Mn-Fe-Ir compound Mn$_{2}$FeIr [No. 139] by r²SCAN → energy above hull 82 meV/atom
Ca8Ga2Ge [C2/m] by r²SCAN → quadrupole coupling size (Ge) 19.8 MHz, highest NQR line (Ge) 3.24 MHz
monoclinic zirconium dioxide, complex formed by a substitutional Ca impurity at the Zr site and a substitutional N impurity at the O site by r²SCAN → lowest energy found relative to the nearest pair (charge -3, 3.88 Å apart) -0.34 eV, lowest energy found relative to the nearest pair (charge -3, 4.05 Å apart) -0.32 eV, lowest energy found relative to the nearest pair (charge -3, 4.27 Å apart) -0.33 eV, lowest energy found relative to the nearest pair (charge -3, 4.4 Å apart) -0.37 eV, lowest energy found relative to the nearest pair (charge -3, 4.47 Å apart) -0.32 eV, lowest energy found relative to the nearest pair (charge -3, 4.52 Å apart) -0.20 eV
MgMnCu4Al2 [P4/mmm] by r²SCAN + spin-orbit coupling → orbital moments (spins along c, Mn) 0.008 μB, orbital moments (spins along a, Mn) 0.008 μB
IrPCl$_{2}$ [No. 156], Mössbauer hyperfine parameters of 193Ir by r²SCAN+rVV10 → quadrupole splitting (Ir) -0.86 mm/s, field gradient Vzz (Ir) -5.57 ×10²¹ V/m², field gradient's asymmetry (Ir) 0.00
Ag$_{3}$NSeO$_{3}$ [No. 161], native Ag interstitial, in equilibrium with the host's decomposition products by r²SCAN with HSE06 band edges → formation energy with Fermi level at valence band top (charge +1) 0.07 eV
cobalt nickel copper nitride CoNi$_{2}$CuN [No. 123] by r²SCAN + spin-orbit coupling → magnetic anisotropy constant 1.56 MJ/m³, magnetic anisotropy energy 0.50 meV per magnetic atom, magnetic anisotropy field 7.6 T, magnetic hardness parameter 2.70, bound on the energy product 54 kJ/m³
Pd-Au-Zn compound Pd$_{4}$AuZn$_{5}$ [No. 123] by r²SCAN → field gradient Vzz (Au) 9.31 ×10²¹ V/m², field gradient's asymmetry (Au) 0.00, quadrupole coupling size (Au) 123 MHz, highest NQR line (Au) 61.6 MHz
Ag5SbS4 [Cmc21] by GW (G0W0 from r²SCAN) → calculated least direct gap 1.61 eV, calculated band gap with spin-orbit coupling 1.59 eV, calculated least direct gap with spin-orbit coupling 1.59 eV; vs expt.: band gap = 1.6 eV (stephanite), band gap = 1.62 eV (stephanite, powder, diffuse reflectance spectroscopy)
Ca-Pd-Au-In compound Ca$_{2}$Pd$_{3}$AuIn$_{2}$ [No. 156], Mössbauer hyperfine parameters of 197Au by r²SCAN → quadrupole splitting (Au) -0.22 mm/s, field gradient Vzz (Au) -2.11 ×10²¹ V/m², field gradient's asymmetry (Au) 0.00
Ti2AuN (titanium gold nitride) [Cmcm, no. 63], Mössbauer hyperfine parameters of 197Au by r²SCAN → quadrupole splitting (Au) 2.12 mm/s, field gradient Vzz (Au) 20.0 ×10²¹ V/m², field gradient's asymmetry (Au) 0.06
calcium manganese palladium germanide Ca$_{2}$MnPd$_{3}$Ge$_{4}$ [No. 115] by r²SCAN + spin-orbit coupling → orbital moments (spins along c, Mn) 0.009 μB, orbital moments (spins along a, Mn) 0.011 μB
Fe-Co compound Fe$_{3}$Co$_{5}$ [No. 123] by r²SCAN + spin-orbit coupling → magnetic anisotropy constant 0.49 MJ/m³, magnetic anisotropy energy 0.035 meV per magnetic atom, magnetic anisotropy field 0.53 T, magnetic hardness parameter 0.34, bound on the energy product 760 kJ/m³
FeAuZn [P4/nmm] by r²SCAN → field gradient Vzz (Au) -2.71 ×10²¹ V/m², field gradient's asymmetry (Au) 0.00, quadrupole coupling size (Au) 35.9 MHz, highest NQR line (Au) 17.9 MHz
barium strontium scandium oxide BaSrScO$_{4}$ [No. 107] by HSE06 → sizes of the largest moments within atomic spheres (O) 0.58 μB
Sc-Mg-Pd-Au compound Sc$_{3}$Mg$_{3}$PdAu$_{2}$ [No. 189], Mössbauer hyperfine parameters of 197Au by r²SCAN → quadrupole splitting (Au) 1.46 mm/s, field gradient Vzz (Au) 13.8 ×10²¹ V/m², field gradient's asymmetry (Au) 0.00
cotunnite HfO2 [Pnma], V on Hf's site by r²SCAN with HSE06 band edges → emission width at 300 K (electron capture at charge 0) 0.60 eV
cesium gadolinium yttrium sulfide Cs$_{2}$GdYS$_{4}$ [No. 164] by r²SCAN + spin-orbit coupling → magnetic anisotropy constant 0.013 MJ/m³, magnetic anisotropy energy 0.019 meV per magnetic atom
thallium iron selenide TlFeSe$_{2}$ [No. 12] by r²SCAN + spin-orbit coupling → orbital moments (spins along [−0.13 0 1], Fe) 0.077 μB, orbital moments (spins along [0.93 0 1], Fe) 0.072 μB
potassium bismuth mercury bromide KBiHgBr$_{6}$ [No. 149] by r²SCAN+rVV10 → field gradient Vzz (Hg) -0.40 ×10²¹ V/m², field gradient's asymmetry (Hg) 0.00, quadrupole coupling size (Hg) 3.73 MHz, highest NQR line (Hg) 1.86 MHz
Ca-Ir-Al compound CaIrAl$_{2}$ [No. 62] by r²SCAN → quadrupole coupling size (Ir) 330 MHz, highest NQR line (Ir) 170 MHz
SrZr2F10 [C2/c], holes by HSE06 + spin-orbit coupling (remark: The holes are so heavy that they may hop rather than move in bands, which the calculation assumes) → highest power factor over relaxation time (300 K) 5.5 ×10¹⁰ W/(m K² s), highest power factor over relaxation time (600 K) 5.4 ×10¹⁰ W/(m K² s), highest power factor over relaxation time (900 K) 4.6 ×10¹⁰ W/(m K² s)
barium aluminum iridium oxide Ba$_{4}$AlIr$_{2}$O$_{10}$ [No. 36] by r²SCAN shifted to the HSE06 gap → direct absorption at 589 nm 8.9 per μm
barium zinc vanadium oxide Ba$_{2}$ZnV$_{2}$O$_{8}$ [No. 14], at the r2SCAN geometry by evGW0 → calculated least direct gap 6.26 eV